LaCo₂As₂ [Fmmm] / r2SCAN meta-GGA / cell volume per atom: 17.2 Å³ per atom; vs expt.: LaCo2As2 (I4/mmm): volume = 17.21 Å³/atom (298 K, diffraction)
KCuO [I4/mmm], +1.5% biaxial strain in the (001) plane / HSE06 hybrid DFT / cell volume per atom: 20.5 Å³ per atom; vs expt.: unstrained KCuO (I4/mmm): volume = 19.82 Å³/atom (diffraction)
TiPtNi₂ [Cmcm] / EAM (force field) / cell volume per atom: 13.2 Å³ per atom
NaIn3P2Te2 [P-4m2] / CHGNet 0.3.0+D3(BJ) (machine-learned potential) / cell volume per atom: 31.1 Å³ per atom
Zr₂TiS₃H₃Cl₃ [Cm] / rVV10 / cell volume per atom: 16.6 Å³ per atom
MgRu₂Al₃ [P4/mmm] / r²SCAN+rVV10 / cell volume per atom: 14.6 Å³ per atom
Cs₂Na₃LiAsP [Pm] / PBEsol+D3 / cell volume per atom: 29.2 Å³ per atom
CaF2-type NiSi₂, +1% biaxial strain in the (001) plane / DFT-LDA / cell volume per atom: 12.9 Å³ per atom; vs expt.: unstrained NiSi2 (Fm-3m): volume = 13.17 Å³/atom (diffraction)
CdHgS₂ [P-4m2], at 2 GPa / HSE06 hybrid DFT / cell volume per atom: 24.9 Å³ per atom
SrRuIrO₆ [P312] / optB88-vdW / cell volume per atom: 13.9 Å³ per atom
Hf2C [P-31m] / GGA-PBEsol / cell volume per atom: 15.8 Å³ per atom
ScRhAu2 [P4/mmm] / MS2 / cell volume per atom: 16.3 Å³ per atom
HfNbCN [Pmma] / GGA-PBEsol / cell volume per atom: 11.3 Å³ per atom
Cs₂K₂BeSb₂ [R-3m] / r2SCAN meta-GGA / cell volume per atom: 46.3 Å³ per atom
AgSnF₆ [P-1], +3% biaxial strain in the (001) plane / r2SCAN meta-GGA (remark: doubtful: two programs disagree under PBEsol) / cell volume per atom: 15.2 Å³ per atom; vs expt.: unstrained AgSnF6 (P-1): volume = 14.73 Å³/atom (diffraction)
FeRh3Al2 [P4/mmm], +1.5% uniaxial strain along [100] / GGA-PBEsol / cell volume per atom: 13.1 Å³ per atom